Calculated properties

formula; space group; case; functional; remark; result; observed
PbReF6; R-3m; -; HSE; -; largest spin moment on one atom 1.792 μB; -
RaMoF6; R-3m; -; revM06; -; largest spin moment on one atom 1.763 μB; -
β-Co2P2O7; -; -; HSE; -; largest spin moment on one atom 2.766 μB; -
NiWO4; P2/c; two-up, two-down spin sequence; r²SCAN; -; "largest spin moment on one atom 1.638 μB; energy relative to the parallel start -5.127 meV per Ni atom"; NiWO4 (P2/c): ordered moment 2.25 μB (for Ni, by neutron diffraction, on a single crystal)
MnPb4; Fmmm; -; r²SCAN; not the ground state; largest spin moment on one atom 3.932 μB; -
C6H23N3NiO7Se; P-1; -; rVV10+U; -; largest spin moment on one atom 1.752 μB; -
Mg3FeO4; Cmmm; -; LDA; not the ground state; largest spin moment on one atom 3.423 μB; -
Ba2MnB2O6; C2/m; FM; r²SCAN; -; largest spin moment on one atom 4.555 μB; -